Crystal, Symmetry, System, Theory, Remark, Result, expt.
CuGa2S4, "P-3m1, No. 164", -, rVV10, -, formation energy -0.60 eV/atom, -
Ba2HgP2, "Cmc2_1, No. 36", -, WC, doubtful: it includes the strain energy of another functional's geometry, formation energy -0.99 eV/atom, -
Be2Cd3SSe4, "I-4m2, No. 119", -, DFT (PBEsol), -, calculated band gap 0.96 eV, -
C5H4N2O2, "P2_1/m, No. 11", uniaxially strained by -2% along [010], rVV10, -, "energy relative to the unstrained cell 0.315 meV/atom; uniaxial stress, positive in tension -0.544 GPa", -
KO2Cl, "Cmcm, No. 63", -, SevenNet-0 (machine-learned potential), -, formation energy -0.76 eV/atom, -
GeSiO4, "P-42_1m, No. 113", (001) in-plane biaxial strain of +1.6%, HSE06@PBE, -, calculated band gap 4.91 eV, -
TiAu2, "I4/mmm, No. 139", -, MACE-MPA-0 (machine-learned potential), -, volume 17.2 Å³/atom, volume = 16.74 Å³/atom (diffraction)
CaB2Se4, "Cccm, No. 66", -, MS-PBEl, -, calculated smallest direct gap 2.064 eV, -